With DFT-r2SCAN, we obtain for TaSiC2 (space group P63mc) a cell volume per atom of 12.3 A^3/atom. Calculations on KCu₂NbSe₄ (space group #40) (at 4 gigapascals) with PET-OMat-S (machine-learned potential) yield a cell volume per atom of 23.4 A^3/atom. Experiment gives KCu2NbSe4 (Ama2) at ambient pressure a volume of 25.42 Å³/atom (diffraction). Calculations on tetrataenite (FeNi) with AM05 yield a cell volume per atom of 10.7 A^3/atom. In the lab, it shows a volume of 11.49 Å³/atom (diffraction). With DFT-PBEsol, we obtain for Sn3Ge3Si2 (space group P3m1) a cell volume per atom of 26.2 A^3/atom.